Calculated properties

At the r2SCAN level, BaCo2Sb2 (I4/mmm, #139) shows a ΔEf of -0.37 eV/atom. At the LDA level, TiAl (Fd-3m) (remark: doubtful) shows a volume of 15.3 Å³/atom. At the HISS level, ZrTi2MoGe2 (P4mm) shows a theoretical band-gap energy of 0.00 eV. At the r2SCAN-L level, B2 NiMn (Pm-3m) (-1.6% uniaxial strain along [110]) shows a volume of 12.4 Å³/atom. In experiments on unstrained NiMn (Pm-3m), the volume is 13.23 Å³/atom (diffraction).